Computed values

PET-OMat-S (machine-learned potential) run on orthorhombic Y2Zn4AlGa3 (C222, #21) (remark: without LO-TO splitting) finished: top zone-centre optical mode = 283 cm⁻¹
PET-OMat-S (machine-learned potential) run on Ba2AgCuP2 (P-6m2) (remark: without LO-TO splitting) finished: top zone-centre optical mode = 234 cm⁻¹
MACE-MPA-0 (machine-learned potential) run on tetragonal Pd4Ni (I4/mmm, #139), uniaxial strain ε = -2% along [110] (remark: without LO-TO splitting) finished: top zone-centre optical mode = 222 cm⁻¹
PET-MAD-S 1.6 (machine-learned potential) run on orthorhombic MgPb2SSe2 (Cmc21, #36), using the MgHg2SSe2 cell parameters (remark: without LO-TO splitting) finished: top zone-centre optical mode = 441 cm⁻¹
GGA-PBEsol run on cubic Rb2LiYF6 (Fm-3m, #225) (remark: without LO-TO splitting) finished: top zone-centre optical mode = 483 cm⁻¹
GGA-PBEsol run on rhombohedral Si4GeSn3 (R3m, #160), +2% (0001) biaxial strain, out-of-plane dimension fixed (remark: without LO-TO splitting) finished: top zone-centre optical mode = 434 cm⁻¹
HSEsol run on tetragonal NbGa3 (I4/mmm, #139), uniaxial strain ε = +0.8% along [001] (remark: without LO-TO splitting) finished: top zone-centre optical mode = 259 cm⁻¹
PET-MAD-S 1.6 (machine-learned potential) run on orthorhombic MgCdZn3Te5 (Imm2, #44) (remark: without LO-TO splitting) finished: top zone-centre optical mode = 295 cm⁻¹
r2SCAN meta-GGA run on rhombohedral ZnHg3S4 (R3m, #160) (remark: without LO-TO splitting) finished: top zone-centre optical mode = 320 cm⁻¹
HSE06+D3(BJ) run on 2H-niobium disulphide (P63/mmc, #194), uniaxial strain ε = +2% along [11-20] (remark: without LO-TO splitting) finished: top zone-centre optical mode = 433 cm⁻¹ [measured: unstrained NbS2 (3-layer polytype, R3m): highest zone-centre phonon 450 cm⁻¹ (Raman spectroscopy)]
DFT-LDA run on rhombohedral SnSe2 (tin(IV) selenide) (R-3m, #166), using the ZrSe2 cell parameters (remark: without LO-TO splitting) finished: top zone-centre optical mode = 257 cm⁻¹
GGA-PBEsol run on L12 niobium trialuminide (remark: without LO-TO splitting) finished: top zone-centre optical mode = 346 cm⁻¹
PET-MAD-S 1.6+D3(BJ) (machine-learned potential) run on monoclinic C2HgN2Se2 (P21/c, #14) (remark: without LO-TO splitting) finished: top zone-centre optical mode = 2154 cm⁻¹
MACE-MPA-0 (machine-learned potential) run on K2SrOsO6 (Fm-3m) (remark: without LO-TO splitting) finished: top zone-centre optical mode = 820 cm⁻¹
GGA-PBEsol run on tetragonal NaMg2GaO4 (I-42m, #121) (remark: without LO-TO splitting) finished: top zone-centre optical mode = 627 cm⁻¹
Stillinger-Weber (force field) run on Cd3Zn2STe4 (Imm2) (remark: without LO-TO splitting) finished: top zone-centre optical mode = 360 cm⁻¹
r²SCAN+rVV10 run on tetragonal FeCoS2 (P-4m2, #115), using the MnCoS2 cell parameters (remark: without LO-TO splitting) finished: top zone-centre optical mode = 404 cm⁻¹
HSE03 run on orthorhombic CaAuAg (Imm2, #44) (remark: without LO-TO splitting) finished: top zone-centre optical mode = 189 cm⁻¹
PET-OMat-S (machine-learned potential) run on A15 Mo3Ir, uniaxial strain ε = -2% along [111] (remark: without LO-TO splitting) finished: top zone-centre optical mode = 268 cm⁻¹
GGA-PBEsol run on tetragonal AgNi2Sn (P4/mmm, #123) (remark: without LO-TO splitting) finished: top zone-centre optical mode = 223 cm⁻¹
r2SCAN meta-GGA run on tetragonal YScO2S (P4mm, #99) (remark: without LO-TO splitting) finished: top zone-centre optical mode = 572 cm⁻¹
HSE06 hybrid DFT run on hexagonal Zr6PtSb2 (P-62m, #189) (remark: without LO-TO splitting) finished: top zone-centre optical mode = 227 cm⁻¹
GGA-PBEsol run on hexagonal NbNiSi (P63mc, #186) (remark: without LO-TO splitting) finished: top zone-centre optical mode = 380 cm⁻¹
HSE06 hybrid DFT run on WNbRuCu (P2/m) (remark: without LO-TO splitting) finished: top zone-centre optical mode = 254 cm⁻¹